First-principles data

D03 WTa₃ (Fm3̄m) by r²SCAN -> phonon cutoff frequency 183 cm^-1, centroid of the phonon DOS 132 cm^-1, equivalent Debye temperature for the first phonon frequency moment 254 K, largest gap in the vibrational density of states (VDOS) 0 cm^-1, ZPE 24.6 meV/atom, specific heat at constant volume at 298 K 0.132 J/(g K)
monoclinic Bi₃LaS₆ (P2₁/m), T/K = 300 by r2SCAN+rVV10 -> median speed of the phonons responsible for heat conduction along the easiest heat-flow direction 1.3 km s⁻¹, κ-weighted median phonon lifetime for transport along the most conductive direction 8.6 ps
triclinic Al₂MgCa₂Si₃O₁₂ (P1), p-type carriers by HSE06 + SOC (remark: The holes are so heavy that they may hop rather than move in bands, which the calculation assumes) -> S at carrier concentration 1e+18 cm⁻³ and T = 900 K 867 μV K⁻¹, S at carrier concentration 1e+19 cm⁻³ and T = 900 K 669 μV K⁻¹, S at carrier concentration 1e+20 cm⁻³ and T = 900 K 470 μV K⁻¹, S at carrier concentration 1e+21 cm⁻³ and T = 900 K 271 μV K⁻¹
Sr3MoO6 (C2/m) by r²SCAN -> energy above hull (E_hull) 32 meV/atom, cohesive energy per atom 5.65 eV/atom, theoretical density 5.10 g/cm^3
cubic Cd₃MgTe₄ (P4̄3m), p-type carriers by r2SCAN + SOC -> S at carrier concentration 1e+18 cm⁻³ and T = 600 K 588 μV K⁻¹, S at carrier concentration 1e+19 cm⁻³ and T = 600 K 391 μV K⁻¹, S at carrier concentration 1e+20 cm⁻³ and T = 600 K 203 μV K⁻¹, S at carrier concentration 1e+21 cm⁻³ and T = 600 K 74 μV K⁻¹
orthorhombic Pt₃MgO₆ (Cmmm) by r²SCAN -> avg. on-site spring constant k of Mg 91 N/m, avg. on-site spring constant k of Pt 597 N/m, avg. on-site spring constant k of O 289 N/m
AgInSeS (I212121) by r2SCAN + SOC (remark: The undoped crystal's own electrons and holes change the coefficient by 10 μV/K or more up to 10¹⁸ per cm³ at 600 K and up to 10¹⁹ at 900 K, and the second set's often at heavier doping and lower temperature too. Those values, of which some even have their sign reversed, hang on the gap, and on giving electrons and holes the same relaxation time. r2SCAN usually makes a gap too narrow. HSE06 gives these bands a gap of 1.23 eV) -> relaxation-time-normalized electrical conductivity of the undoped crystal parallel to the a axis at 600 K 0.0077 ×10¹⁸ per Ω m s, relaxation-time-normalized electrical conductivity of the undoped crystal parallel to the a axis at 900 K 0.13 ×10¹⁸ per Ω m s, relaxation-time-normalized electrical conductivity of the undoped crystal parallel to the b axis at 600 K 0.0067 ×10¹⁸ per Ω m s, relaxation-time-normalized electrical conductivity of the undoped crystal parallel to the b axis at 900 K 0.11 ×10¹⁸ per Ω m s, c-axis electrical conductivity per relaxation time σ/τ of the undoped material at 600 K 0.0081 ×10¹⁸ per Ω m s, c-axis electrical conductivity per relaxation time σ/τ of the undoped material at 900 K 0.13 ×10¹⁸ per Ω m s
Zn3BeO4 (Pmn21) by r²SCAN -> phonon cutoff frequency 811 cm^-1, highest zone-centre LO frequency 811 cm^-1, centroid of the phonon DOS 389 cm^-1, equivalent Debye temperature for the first phonon frequency moment 746 K, largest gap in the vibrational density of states (VDOS) 104 cm^-1, ZPE 72.3 meV/atom
monoclinic Sb₂S₃ (P2₁/c), T/K = 300 by r2SCAN+rVV10 -> κ_L along a 1.9 W/m-K, b-axis lattice thermal conductivity 0.76 W/m-K, LTC along the c-axis 2.8 W/m-K [experiment: Sb2S3 (Pnma): thermal conductivity 1.3 W/(m K) (300 K)]
Al3CrO6 (Pc), at 600 K by r2SCAN+U -> κ_L along a 12 W/m-K, b-axis lattice thermal conductivity 11 W/m-K, LTC along the c-axis 11 W/m-K
Ba2AgAlS4 (P21/c) by r2SCAN+rVV10 -> Ag RMS displacement per axis at 298 K 0.140 Å, Ba RMS displacement per axis at 298 K 0.114 Å, Al RMS displacement per axis at 298 K 0.097 Å, S RMS displacement per axis at 298 K 0.120 Å
β-TcCl₃, T/K = 600 by r2SCAN+rVV10 -> phonon frequency at which cumulative κ_lat reaches 50% of the total 52 cm^-1, phonon frequency at which cumulative κ_lat reaches 90% of the total 116 cm^-1